Computed values

Na2NbO6Ta (R3), +3% biaxial strain in the (0001) plane, other dimensions held | PBE | ⟨d_NN⟩ 2.050 Å | minimum distance from Ta to its nearest neighbors 1.915 Å | distance from Ta to its farthest first-shell neighbor 2.146 Å
HfNbCN (R3m), -3% uniaxial strain along [1-100] | PBE | volume per atom 11.4 Å^3/atom
NbS4W (P-3m1), -1.5% biaxial strain in the (0001) plane | PBE+D3(BJ) | density of states within about 0.4 eV of the Fermi energy 0.349 states/eV per atom | strain energy E_s 7.364 meV/atom | avg. in-plane stress (+ = tension) -4.255 GPa
Si-XII, +1% biaxial strain in the (0001) plane | PBEsol | volume per atom 18.0 Å^3/atom [experiment: unstrained Si (Fd-3m): volume 20.02 Å³/atom (diffraction)]
PtTe2 (P-3m1) | PBE+D3(BJ) (remark: doubtful) | average Fermi velocity 5.660 10⁵ m/s
AlSb (Cm), started as P1 | LDA | density of states within about 0.2 eV of the Fermi energy 0.480 states/eV per atom
Cs4AgInH8 (Cmmm) | r2SCAN+rVV10 (remark: doubtful) | density of states within about 0.4 eV of the Fermi energy 0.359 states/eV per atom
AlN6Sc5 (P2/m) | RPBE | E_form -1.56 eV/atom